W$_{2}$Sc [#194] by r²SCAN (remark: metallic, and in good metals electrons carry most of the heat) => ratio of bulk to shear moduli (K/G) 3.04, speed of longitudinal sound waves 4.66 km s⁻¹, sound velocity v$_{T}$ (shear mode) 2.23 km s⁻¹, average elastic wave velocity v$_{m}$ 2.51 km s⁻¹, T$_{D}$ 283 K, minimum lattice thermal conductivity 0.73 W/(m·K)
Fe$_{4}$ZrGe$_{2}$ [#58] by r²SCAN (remark: metallic, and in good metals electrons carry most of the heat) => ratio of bulk to shear moduli (K/G) 2.23, speed of longitudinal sound waves 5.52 km s⁻¹, sound velocity v$_{T}$ (shear mode) 2.92 km s⁻¹, average elastic wave velocity v$_{m}$ 3.27 km s⁻¹, T$_{D}$ 402 K, minimum lattice thermal conductivity 1.1 W/(m·K)
Ga$_{29}$Mn$_{6}$ [#2] by r²SCAN (remark: metallic, and in good metals electrons carry most of the heat) => ratio of bulk to shear moduli (K/G) 1.49, speed of longitudinal sound waves 4.67 km s⁻¹, sound velocity v$_{T}$ (shear mode) 2.78 km s⁻¹, average elastic wave velocity v$_{m}$ 3.08 km s⁻¹, T$_{D}$ 359 K, minimum lattice thermal conductivity 0.87 W/(m·K)
C5H8BrCuF2NO2 [P21/m] by r2SCAN+rVV10 => ratio of bulk to shear moduli (K/G) 3.36, speed of longitudinal sound waves 3.86 km s⁻¹, sound velocity v$_{T}$ (shear mode) 1.78 km s⁻¹, average elastic wave velocity v$_{m}$ 2.01 km s⁻¹, T$_{D}$ 274 K, minimum lattice thermal conductivity 0.87 W/(m·K)
ScAu$_{3}$O$_{6}$ [#2] by r²SCAN => ratio of bulk to shear moduli (K/G) 3.01, speed of longitudinal sound waves 4.36 km s⁻¹, sound velocity v$_{T}$ (shear mode) 2.09 km s⁻¹, average elastic wave velocity v$_{m}$ 2.35 km s⁻¹, T$_{D}$ 294 K, minimum lattice thermal conductivity 0.84 W/(m·K)
Cu$_{2}$Mn$_{2}$Ca$_{3}$As$_{4}$ [#164] by r²SCAN => ratio of bulk to shear moduli (K/G) 1.45, speed of longitudinal sound waves 5.10 km s⁻¹, sound velocity v$_{T}$ (shear mode) 3.05 km s⁻¹, average elastic wave velocity v$_{m}$ 3.38 km s⁻¹, T$_{D}$ 367 K, minimum lattice thermal conductivity 0.83 W/(m·K)
Zn$_{3}$PdSc$_{4}$ [#123] by r²SCAN (remark: metallic, and in good metals electrons carry most of the heat) => ratio of bulk to shear moduli (K/G) 1.90, speed of longitudinal sound waves 5.30 km s⁻¹, sound velocity v$_{T}$ (shear mode) 2.95 km s⁻¹, average elastic wave velocity v$_{m}$ 3.28 km s⁻¹, T$_{D}$ 371 K, minimum lattice thermal conductivity 0.90 W/(m·K)
CaGeB$_{2}$O$_{6}$ [#148] by r²SCAN => ratio of bulk to shear moduli (K/G) 1.90, speed of longitudinal sound waves 7.98 km s⁻¹, sound velocity v$_{T}$ (shear mode) 4.44 km s⁻¹, average elastic wave velocity v$_{m}$ 4.94 km s⁻¹, T$_{D}$ 683 K, minimum lattice thermal conductivity 2.0 W/(m·K)
fcc Gd by r²SCAN (remark: metallic, and in good metals electrons carry most of the heat) => ratio of bulk to shear moduli (K/G) 1.84, speed of longitudinal sound waves 2.80 km s⁻¹, sound velocity v$_{T}$ (shear mode) 1.57 km s⁻¹, average elastic wave velocity v$_{m}$ 1.75 km s⁻¹, T$_{D}$ 159 K, minimum lattice thermal conductivity 0.31 W/(m·K); vs measured: Gd (P63/mmc): longitudinal speed of sound 2.95 km/s, transverse speed of sound 1680 m/s, or 1.68 km/s; Gd (hcp, P63/mmc): Debye temperature 170 K
AgPtNb$_{6}$ [#200] by r²SCAN (remark: metallic, and in good metals electrons carry most of the heat) => ratio of bulk to shear moduli (K/G) 2.50, speed of longitudinal sound waves 5.43 km s⁻¹, sound velocity v$_{T}$ (shear mode) 2.77 km s⁻¹, average elastic wave velocity v$_{m}$ 3.11 km s⁻¹, T$_{D}$ 356 K, minimum lattice thermal conductivity 0.90 W/(m·K)
C$_{4}$H$_{14}$Cl$_{4}$HgN$_{2}$ [#14] by r2SCAN+rVV10 => ratio of bulk to shear moduli (K/G) 2.71, speed of longitudinal sound waves 3.49 km s⁻¹, sound velocity v$_{T}$ (shear mode) 1.74 km s⁻¹, average elastic wave velocity v$_{m}$ 1.95 km s⁻¹, T$_{D}$ 263 K, minimum lattice thermal conductivity 0.80 W/(m·K)
orthorhombic perovskite ZrPbO$_{3}$ [#55] by r²SCAN => ratio of bulk to shear moduli (K/G) 1.80, speed of longitudinal sound waves 5.22 km s⁻¹, sound velocity v$_{T}$ (shear mode) 2.95 km s⁻¹, average elastic wave velocity v$_{m}$ 3.28 km s⁻¹, T$_{D}$ 401 K, minimum lattice thermal conductivity 1.0 W/(m·K)
IrRhSr$_{6}$ [#38] by r2SCAN+rVV10 (remark: metallic, and in good metals electrons carry most of the heat) => ratio of bulk to shear moduli (K/G) 1.78, speed of longitudinal sound waves 2.88 km s⁻¹, sound velocity v$_{T}$ (shear mode) 1.63 km s⁻¹, average elastic wave velocity v$_{m}$ 1.82 km s⁻¹, T$_{D}$ 163 K, minimum lattice thermal conductivity 0.31 W/(m·K)
AlCuSc$_{4}$ [#8] by r²SCAN (remark: metallic, and in good metals electrons carry most of the heat) => ratio of bulk to shear moduli (K/G) 1.76, speed of longitudinal sound waves 5.87 km s⁻¹, sound velocity v$_{T}$ (shear mode) 3.34 km s⁻¹, average elastic wave velocity v$_{m}$ 3.71 km s⁻¹, T$_{D}$ 401 K, minimum lattice thermal conductivity 0.92 W/(m·K)
MgBa$_{3}$Ge$_{2}$O$_{8}$ [#164] by r²SCAN => ratio of bulk to shear moduli (K/G) 1.81, speed of longitudinal sound waves 5.41 km s⁻¹, sound velocity v$_{T}$ (shear mode) 3.05 km s⁻¹, average elastic wave velocity v$_{m}$ 3.39 km s⁻¹, T$_{D}$ 410 K, minimum lattice thermal conductivity 1.1 W/(m·K)
VP2O7 [Fdd2] by r2SCAN+U => ratio of bulk to shear moduli (K/G) 1.24, speed of longitudinal sound waves 5.96 km s⁻¹, sound velocity v$_{T}$ (shear mode) 3.71 km s⁻¹, average elastic wave velocity v$_{m}$ 4.09 km s⁻¹, T$_{D}$ 520 K, minimum lattice thermal conductivity 1.4 W/(m·K)
Al$_{3}$Ga$_{4}$InSr$_{2}$ [#115] by r²SCAN (remark: metallic, and in good metals electrons carry most of the heat) => ratio of bulk to shear moduli (K/G) 1.87, speed of longitudinal sound waves 4.46 km s⁻¹, sound velocity v$_{T}$ (shear mode) 2.49 km s⁻¹, average elastic wave velocity v$_{m}$ 2.77 km s⁻¹, T$_{D}$ 294 K, minimum lattice thermal conductivity 0.67 W/(m·K)
Sr3MgSb2O9 [P-3m1] by r²SCAN => ratio of bulk to shear moduli (K/G) 1.51, speed of longitudinal sound waves 6.82 km s⁻¹, sound velocity v$_{T}$ (shear mode) 4.04 km s⁻¹, average elastic wave velocity v$_{m}$ 4.48 km s⁻¹, T$_{D}$ 571 K, minimum lattice thermal conductivity 1.5 W/(m·K)
KNd2NbO6 [C2/m] by r²SCAN => ratio of bulk to shear moduli (K/G) 2.06, speed of longitudinal sound waves 5.63 km s⁻¹, sound velocity v$_{T}$ (shear mode) 3.06 km s⁻¹, average elastic wave velocity v$_{m}$ 3.41 km s⁻¹, T$_{D}$ 410 K, minimum lattice thermal conductivity 1.1 W/(m·K)
Mn2(SO4)3 [R-3] by r2SCAN+U => ratio of bulk to shear moduli (K/G) 1.29, speed of longitudinal sound waves 5.42 km s⁻¹, sound velocity v$_{T}$ (shear mode) 3.35 km s⁻¹, average elastic wave velocity v$_{m}$ 3.70 km s⁻¹, T$_{D}$ 470 K, minimum lattice thermal conductivity 1.2 W/(m·K)
Zr$_{3}$Se [#82] by r²SCAN (remark: metallic, and in good metals electrons carry most of the heat) => ratio of bulk to shear moduli (K/G) 2.17, speed of longitudinal sound waves 5.17 km s⁻¹, sound velocity v$_{T}$ (shear mode) 2.76 km s⁻¹, average elastic wave velocity v$_{m}$ 3.09 km s⁻¹, T$_{D}$ 334 K, minimum lattice thermal conductivity 0.79 W/(m·K)
Cr$_{2}$MnTeO$_{8}$ [#65] by r2SCAN+U => ratio of bulk to shear moduli (K/G) 1.84, speed of longitudinal sound waves 8.25 km s⁻¹, sound velocity v$_{T}$ (shear mode) 4.63 km s⁻¹, average elastic wave velocity v$_{m}$ 5.15 km s⁻¹, T$_{D}$ 708 K, minimum lattice thermal conductivity 2.1 W/(m·K)
GaZnEr [#194] by r²SCAN (remark: metallic, and in good metals electrons carry most of the heat) => ratio of bulk to shear moduli (K/G) 1.31, speed of longitudinal sound waves 4.45 km s⁻¹, sound velocity v$_{T}$ (shear mode) 2.74 km s⁻¹, average elastic wave velocity v$_{m}$ 3.02 km s⁻¹, T$_{D}$ 335 K, minimum lattice thermal conductivity 0.76 W/(m·K)
Ba$_{2}$CuAs$_{2}$O$_{8}$ [#2] by r²SCAN => ratio of bulk to shear moduli (K/G) 2.42, speed of longitudinal sound waves 4.18 km s⁻¹, sound velocity v$_{T}$ (shear mode) 2.16 km s⁻¹, average elastic wave velocity v$_{m}$ 2.42 km s⁻¹, T$_{D}$ 290 K, minimum lattice thermal conductivity 0.77 W/(m·K)